Calculated properties

According to r²SCAN, tetragonal lithium barium thallium antimonide (LiBaTlSb2) (space group I-4m2, No. 119) has a V/N of 31.1 A^3/atom. At the r²SCAN level, Ta2WGe6 (space group C222) shows a calculated E_g of 0.00 eV. At the r2SCAN+D3(BJ)-ATM level, trigonal TiSi2C3 (space group P3m1, No. 156) (remark: doubtful) shows an electron effective mass m* of 1.10 m0. At the HSE03+SOC level, Zr3Au2Cd (space group P4/mmm) (on the lattice of Zr3Au2In) shows a calculated E_g of 0.00 eV. At the r2SCAN+rVV10 level, chalcopyrite InLiTe2 shows a calculated E_g of 1.87 eV. Experiment gives it a band gap of 1.46 eV (chalcopyrite). At the PET-OMAD-S+D3(BJ) (machine-learned potential) level, rhombohedral Zn3MgS2Te2 (space group R3m, No. 160) shows a bulk elastic modulus of 58 GPa. At the r²SCAN level, cubic Cu3AsS4 (space group P-43m, No. 215) (+2% [110] uniaxial strain) (remark: without LO-TO splitting) shows a highest phonon wavenumber at q = 0 (without LO–TO splitting) of 323 1/cm. According to GGA-PBEsol, tetragonal AlGa2P2As (space group I-4m2, No. 119) has a C13 of 58.67 GPa, a C33 of 122.3 GPa, a C44 of 60.16 GPa, a Poisson's ratio from the Hill-averaged bulk and shear moduli of 0.255, an empirically estimated Vickers hardness of 7.129 GPa and a longitudinal sound velocity v_l (polycrystalline) of 5.998 km/s. At the GGA-PBEsol level, tetragonal calcium cadmium arsenide (Ca4CdAs) (space group P4/mmm, No. 123) shows a C33 of 65.09 GPa, a C44 of 13.64 GPa, a Drude ħω_p (rms average over x, y and z) of 2.692 eV, a ħω_p,ab of 3.109 eV, a c-axis Drude plasma frequency of 1.548 eV and a directionally averaged resistivity–mean free path product of 30.58 10⁻¹⁶ Ω m². According to GGA-PBEsol, tetragonal cesium sodium chloride (CsNaCl2) (space group P4/nmm, No. 129) (remark: doubtful) has an orientationally averaged effective hole mass (harmonic average) of 1.668 m0. At the PBEsol+DMFT level, orthorhombic NiSi2P3 (space group Imm2, No. 44) shows a calculated E_g of 0.00 eV. According to r²SCAN, Al5N2AsSb2 (space group R3m) (remark: without LO-TO splitting) has a highest phonon wavenumber at q = 0 (without LO–TO splitting) of 712 1/cm. According to LDA, trigonal potassium lithium lanthanum phosphide (KLi2LaP2) (space group P-3m1, No. 164) has an orientationally averaged effective hole mass (harmonic average) of 0.424 m0, an arithmetic mean of the Voigt and Reuss shear moduli of 30.88 GPa, a Hill-averaged Young's modulus of 73.23 GPa, a C11 of 105.2 GPa and a C12 of 13.64 GPa. According to MACE-MPA-0 (machine-learned potential), hexagonal lanthanum zinc silicide (LaZnSi) (space group P63/mmc, No. 194) has a C44 of 48.89 GPa, a Poisson's ratio from the Hill-averaged bulk and shear moduli of 0.206, a longitudinal sound velocity v_l (polycrystalline) of 4.850 km/s, an aggregate shear-wave velocity V_S of 2.951 km/s and a Θ_D (elastic) of 343.9 K. According to HISS, KAuSe2 (space group P4/mbm) (-3% biaxial strain in the (100) plane, other dimensions held) has a minimum optical phonon frequency ω_min at the Γ point (imaginary modes negative) of 21.45 1/cm. According to PBEsol+D3(BJ), fluorite-type MgF2 (space group Fm-3m, No. 225) (remark: doubtful: it includes the strain energy of another functional's geometry) has an energy difference ΔE vs. the rutile-type polymorph of 120.4 meV per atom. At the HSE level, InGa6As5Sb2 (space group Imm2) (+1% biaxial strain in the (001) plane) shows a calculated E_g of 0.50 eV. At the r2SCAN+rVV10 level, trigonal Mn3LiS4F2 (space group P-3m1, No. 164) (+2% [11-20] uniaxial strain, lateral dimensions fixed) shows a total magnetic moment per atom of 1.20 μB per atom. At the rVV10 level, tetragonal Nb2SiP (space group P4mm, No. 99) shows an enthalpy of formation of -0.45 eV atom⁻¹. According to r2SCAN+D3(BJ), monoclinic Pt2Ti2S6TeSe (space group Cm, No. 8) has an enthalpy of formation of -0.94 eV atom⁻¹. At the GGA-PBEsol level, tetragonal Zr-Pd-Au compound Zr4PdAu (space group I422, No. 97) shows a C33 of 219.1 GPa, a C44 of 35.13 GPa, a Poisson's ratio from the Hill-averaged bulk and shear moduli of 0.400, a longitudinal sound velocity v_l (polycrystalline) of 4.346 km/s, an aggregate shear-wave velocity V_S of 1.773 km/s and a Θ_D (elastic) of 220.1 K. At the PET-MAD-S 1.6 (machine-learned potential) level, tetragonal Sc-Ti-Ru-Al compound Sc3Ti3Ru2Al4 (space group I4/mmm, No. 139) (+4.5% shear deformation between [100] and [001]) shows a minimum optical phonon frequency ω_min at the Γ point (imaginary modes negative) of 110.4 1/cm. At the PET-MAD-S 1.6 (machine-learned potential) level, α-GeTe (under biaxial strain of +0.5% in the (0001) plane) shows a V/N of 27.9 A^3/atom. When unstrained GeTe (Fm-3m) is measured, the volume is 27.27 Å³/atom (diffraction). According to PET-OMat-S (machine-learned potential), orthorhombic Al3InN3P (space group Amm2, No. 38) (with the lattice vectors of GaAl3N3P) (remark: without LO-TO splitting) has a highest phonon wavenumber at q = 0 (without LO–TO splitting) of 620 1/cm.